1. Mn2O3 (manganese sesquioxide) in R-3, no. 148: r2SCAN+U total magnetic moment per atom 1.6 μB per atom
2. B2 CoAl in Pm-3m: r²SCAN shear elastic modulus 137 GPa, E-modulus 327 GPa; vs observed: Young's modulus 294 GPa (B2)
3. ScRhPd8 intermetallic in Amm2, no. 38: PBE calculated density 10.69 g/cm^3, energy above the convex hull of competing phases 29 meV atom⁻¹, cohesive energy per atom 4.26 eV atom⁻¹, N(EF) 1.30 per eV per atom
4. vanadium nickel antimonide (V3Ni4Sb4) in P-43m, no. 215: r2SCAN+rVV10 formation energy -0.2 eV atom⁻¹
5. (C3H3N3)2(I2) in P-1, no. 2: r2SCAN+D4 formation energy 0.2 eV atom⁻¹
6. NaBiO2 in Fdd2: r2SCAN+rVV10 computed direct band gap 1.97 eV, computed Eg^SOC 1.70 eV
7. SmPdTl intermetallic in P-62m, no. 189: PBE calculated density 10.87 g/cm^3, N(EF) 0.90 per eV per atom
8. hafnium gallium phosphide (Hf4GaP) in P4/mcc, no. 124: r²SCAN total magnetic moment per atom 0.0 μB per atom
9. TcOF2 in Cc: r²SCAN mean atomic volume 13 Å³/atom
10. ThIr intermetallic in Pnma, no. 62: PBE total magnetic moment per atom 0.0 μB per atom
11. Ca2NI in R-3m, no. 166: diffusion Monte Carlo on cohesion (with LDA's fixed nodes) DMC atomization energy per atom 3.80 eV atom⁻¹
12. potassium gold sulfide (KAu5S4) in I4/m, no. 87: HSE06 mean atomic volume 29 Å³/atom
13. Na2In2GeS6 in I-42d, no. 122, compare: mixture: PBEsol against the same mixture E(compound) − E(competing-phase mixture) in PBEsol 31 meV atom⁻¹
14. URhSi in Pnma: r²SCAN total magnetic moment per atom 0.0 μB per atom; vs observed: saturation moment per atom 0.1667 μB (single crystal, 1.5 K, magnetization)
15. Mg2Ag5Ga3 intermetallic in I4/m, no. 87: r²SCAN mean atomic volume 17 Å³/atom
16. ordered CuGa0.5Al0.5Te2 in I-4, no. 82: HSE06 computed direct band gap 1.71 eV; vs observed: CuGa0.5Al0.5Te2 (alloy, I-42d): band gap 1.65 eV (film, optical absorption)
17. yttrium aluminum silicide (YAlSi) in I41md, no. 109: r²SCAN calculated density 3.93 g/cm^3, energy above the convex hull of competing phases -11 meV atom⁻¹, cohesive energy per atom 4.80 eV atom⁻¹, N(EF) 0.07 per eV per atom
18. KTl2AuO2 in Pnnm: rev-vdW-DF2 computed direct band gap 0.58 eV
19. thorium niobium tin germanide (Th3NbSn4Ge) in Cmcm, no. 63: r²SCAN formation energy -0.6 eV atom⁻¹
20. iron osmium chloride (FeOsCl8) in P2, no. 3: r2SCAN+U+rVV10 computed VBM–CBM gap 0.9 eV
21. EuHfS3 in Pnma: r2SCAN+U, with Eu²⁺ and U = 5 eV energy position of the first unoccupied 4f state from r²SCAN+U 10.6 eV, r2SCAN+U energy of the highest occupied 4f state 0.4 eV
22. potassium manganese iodide (KMnI4) in R-3, no. 148: PBE largest local moment 3.76 μB, magnetization 0.18 T, energetic preference for ferromagnetism over the lowest-lying alternative ordering 44 meV per magnetic atom
23. KPt4SiAs2 in P4/mmm, no. 123: r²SCAN total magnetic moment per atom 0.0 μB per atom
24. InTeI in P21/c: PBE formation energy -0.4 eV atom⁻¹